DFT results

formula; space group; case; theory; remark; result; expt.
GaAlAsSb; Pmm2, no. 25; point defect Zn(Ga), 1-in-8 replacement; PBEsol; -; "cell length a 4.149 Å; cell parameter along the b axis 4.153 Å; unit-cell edge length c 5.964 Å; average distance from the impurity site to the 4 nearest atoms 2.524 Å; volume change per atom -0.442 %"; -
B2 KCl; Pm-3m; -; r2SCAN; -; cell length a 3.769 Å; -
PtCuAl4; I422, no. 97; point defect In(Al), 1-in-16 replacement; PBE; -; N(E) within ~0.4 eV of EF 0.374 states/eV per atom; -
Sb2SeTe2; R3m, no. 160; freestanding sheet, layer count 2; PBEsol+D3(BJ); doubtful; EA 4.19 eV; -
(001) AuO2 surface; I41/amd, no. 141; d_slab = 9.5 Å; r2SCAN; -; electron work function 6.65 eV; -
In4Sb2AsP; P-42m; -; PET-OMAD-S (machine-learned potential); -; average volume per atom 30.5 Å3/atom; -
(110) AgCuNiSn surface; F-43m, no. 216; d_slab = 6.5 Å; PET-OMat-S (machine-learned potential); -; specific surface energy 0.91 J m⁻²; -
Zr4Al2CN; P-3m1; O substituting for C, 1 in 4; optB88-vdW; -; N(E) within ~0.4 eV of EF 0.383 states/eV per atom; -
YAP (YAlO3); -; (100) surface plane, d_slab = 5.3 Å; PBEsol; -; specific surface energy 1.52 J m⁻²; -
rock-salt VC; Fm-3m; Ti substituting for V, 1 in 16; PBEsol; -; energy of substitution -0.78 eV; -
(100) TiNiSi2 surface; Pmn21, no. 31; d_slab = 5.7 Å; LDA; -; N(E) within ~0.2 eV of EF 0.719 states/eV per atom; -
anti-Ruddlesden-Popper Sr4Sb2O; -; point defect Bi(Sr) (14-fold site), Bi doping level: 5%; PBEsol; -; "cell length a 4.923 Å; unit-cell edge length c 17.16 Å; average distance from the impurity site to the 2 nearest atoms 2.453 Å; volume change per atom -0.352 %"; -
skippenite (Bi2Se2Te); -; freestanding sheet, layer count 2; HSE06@PBE; -; theoretical electronic band gap 1.16 eV; bulk Bi2Se2Te (alloy, R-3m): band gap = 0.25 eV (ARPES at 10-80 K)
In3Al2P4Sb; P1; neutral P vacancy (site 3 of 4), 30-atom cell; PBEsol; -; "mean outward displacement of first-shell atoms from the defect site -0.303 Å; greatest distance moved by any host atom 1.398 Å"; -
(010) NbW2MoSi8 surface; Cmmm, no. 65; d_slab = 11.9 Å; PBEsol; -; N(E) within ~0.2 eV of EF 0.452 states/eV per atom; -
(11-20) NaBiS2 surface; R-3m, no. 166; d_slab = 4.0 Å; PBEsol; -; "average nearest-neighbour interatomic distance 2.569 Å; slab thickness between the outermost nuclei 1.669 Å; smallest interatomic separation 2.517 Å"; -
Sr2PtAgAs2; P-6m2; (11-20) surface, 8.7 Å film; PBEsol; -; specific surface energy 0.95 J m⁻²; -
(001) GeSiO4 surface; P21, no. 4; d_slab = 14.1 Å; PBE0@PBE; -; theoretical electronic band gap 5.62 eV; -
(111) W3Ni surface; Pm-3m, no. 221; d_slab = 8.9 Å; PBE; -; electron work function 5.00 eV; -
IrCo3Si4; R3, no. 146; -; r2SCAN+rVV10; -; "GH 111.9 GPa; VRH-averaged elastic modulus E 292.7 GPa; C11 396.6 GPa; C12 176.0 GPa; C13 177.3 GPa"; -
3R-MoS2; R3m, no. 160; freestanding sheet, 1L; PET-OMAD-S+D3(BJ) (machine-learned potential); -; energy of cleavage 0.89 J m⁻²; -
rocksalt LiF; -; -; PET-OMAD-S+D3(BJ) (machine-learned potential); -; average volume per atom 7.7 Å3/atom; volume = 8.17 Å³/atom (diffraction)
Na3N; P6/mmm; (11-20) surface, 4.4 Å film; PBEsol; -; electron work function 2.28 eV; -
(010) In2Sn surface; C2/m, no. 12; d_slab = 8.4 Å; PBEsol; -; "average nearest-neighbour interatomic distance 3.197 Å; slab thickness between the outermost nuclei 6.428 Å; smallest interatomic separation 3.159 Å"; -
CuCrTe2; P-4m2; sheet, 1 layer; rev-vdW-DF2; -; electron work function 4.80 eV; -
Mg3CdS4; Pm-3m, no. 221; -; PBE; -; "mass per unit volume 3.468 g/cc; average nearest-neighbour interatomic distance 2.657 Å; cell length a 5.315 Å; Cd–neighbour distance averaged over the 6 closest atoms 2.657 Å; Mg–neighbour distance averaged over the 6 closest atoms 2.657 Å"; -
rocksalt BaO; -; point defect Vac(O) (q = 0), simulation box of 32 atoms; PBE; doubtful: the moment doesn't fit the electron count, so bands are partly filled on this k-mesh; "theoretical maximum bandgap in the neighbourhood of the Fermi energy 1.243 eV; theoretical ε(lowest unoccupied) − ε(highest occupied) 0.000 eV"; undoped BaO (rocksalt, Fm-3m): band gap = 4.0 eV
(001) NaHg surface; Cmcm, no. 63; d_slab = 10.7 Å; PET-OMat-S (machine-learned potential); -; specific surface energy 0.24 J m⁻²; -
(110) L10 PdHg surface; -; d_slab = 12.7 Å; PBE; doubtful: it includes the strain energy of another functional's geometry; specific surface energy 0.62 J m⁻²; -
Ca3Ag3SbP2; P-62m, no. 189; -; r2SCAN; -; highest zone-center phonon frequency of the computed cell 253.8 cm^-1; -
TiHfCN; I-4m2; Mo substituting for Ti, 1 in 8; r2SCAN; -; energy of substitution 2.46 eV; -
Ti4HfRuC2N4; C2; -; PBE; doubtful; N(E) within ~0.4 eV of EF 0.524 states/eV per atom; -